At the GLLB-SC level, high quartz (SiO2) (uniaxial [0001] strain of +0.5%) shows a calculated smallest direct gap of 9.723 eV. Measurements on unstrained SiO2 (P42/mnm) find an optical gap of 8.75 eV (single crystal, 290 K, optical absorption threshold).
According to PBEsol0, monoclinic Ti2Cd2P3Cl3 in No. 12 (at p = 6 GPa) has a calculated smallest direct gap of 1.868 eV.